[optB86b-vdW] niobium triselenide (No. 11): isotropic shear modulus = 25.7 GPa, isotropic Young's modulus = 64.8 GPa, isotropic Poisson's ratio = 0.262, elastic constant C11 = 55.3 GPa, elastic constant C12 = 19.1 GPa, elastic constant C13 = 28.3 GPa [lab value: Young's modulus = 250 GPa (298 K, along chain axis, vibrating reed)]
[RPBE] cobalt thiophosphate (No. 12) (remark: it relaxed far from the starting structure): volume = 24.0 Å³ per atom
[vdW-DF-cx] skutterudite rhodium triantimonide: volume = 24.9 Å³ per atom [lab value: volume = 24.59 Å³/atom (diffraction)]
[revTPSS] Ga2Na2GeS6 (No. 43): energy of formation = -0.85 eV per atom
[vdW-DF-cx] elpasolite caesium sodium bismuth chloride: energy of formation = -1.79 eV per atom
[BEEF-vdW] Heusler SnTiNi2: energy of formation = -0.42 eV per atom [lab value: formation enthalpy = -187 kJ/mol, or -0.485 eV/atom (298 K, direct reaction calorimetry)]
[r2SCAN with spin-orbit coupling] demicheleite-(I) (bismuth thioiodide) (No. 62), structure relaxed with r2SCAN+rVV10: theoretical band gap = 1.33 eV [lab value: band gap = 1.59 eV]
[BLYP] chromium gallium carbide (No. 194): isotropic shear modulus = 90.5 GPa, isotropic Young's modulus = 223 GPa, isotropic Poisson's ratio = 0.231, elastic constant C11 = 252 GPa, elastic constant C12 = 70.0 GPa, elastic constant C13 = 85.9 GPa
[HSE06+D3] CdI2-type magnesium diiodide: theoretical band gap = 4.40 eV
[revTPSS] zinc blende indium monoarsenide: energy of formation = -0.19 eV per atom [lab value: formation enthalpy = -58.6 kJ/mol (298 K)]
[PBE0] α-iron(II) orthosilicate: theoretical band gap = 3.92 eV
[r2SCAN with spin-orbit coupling, by independent particles and with the shift to HSE06's gap] γ-silver monoiodide, structure relaxed with r2SCAN+rVV10: electronic permittivity = 4.63 [lab value: electronic permittivity = 4.9 (zincblende)]
[MS2] yttrium trichloride (No. 12): theoretical band gap = 5.39 eV
[GGA-PBE] CaSiN2 (Pbca): volume = 12.3 Å³ per atom [lab value: volume = 12.11 Å³/atom (150 K, diffraction)]
[r2SCAN+D3] Mn3Sn intermetallic (No. 194): longitudinal speed of sound = 4.24 km/s, transverse speed of sound = 2.44 km/s, Debye temperature = 318 K
[r2SCANh] Heusler AlNbNi2: lattice constant a = 5.932 Å [lab value: a = 5.97 Å]
[LDA] barium manganese arsenide (No. 139): net moment = 0.60 μB per atom
[evGW0] rock salt burnt lime (No. 225), at the r²SCAN equilibrium geometry: theoretical band gap = 6.81 eV [lab value: band gap = 6.9 eV (direct, optical)]
[SCAN] KI (Fm-3m) (remark: without LO-TO splitting): top optical phonon = 103 cm⁻¹ [lab value: KI (Fm-3m): highest zone-centre phonon = 101 cm⁻¹ (film, far-infrared transmission)]
[PBE0] dineodymium tritelluride (No. 62) (remark: 4f levels left out): theoretical band gap = 1.00 eV [lab value: Nd2Te3 (phase not stated): band gap = 0.8 eV]
[HSEsol] B2 TiRu (Pm-3m): lattice constant a = 3.032 Å [lab value: a = 3.07 Å (B2)]
[r2SCAN+rVV10] B2 CoAl (Pm-3m): spin moment of Co = 0.57 μB
[RPA] A15 AuZr3, at the r²SCAN equilibrium geometry (remark: from hcp Zr): energy of formation = -0.32 eV per atom
[revPBE] CuBa2TeO6 (No. 12) (remark: it relaxed far from the starting structure; the highest polar mode's): TO phonon at Γ = 617 cm⁻¹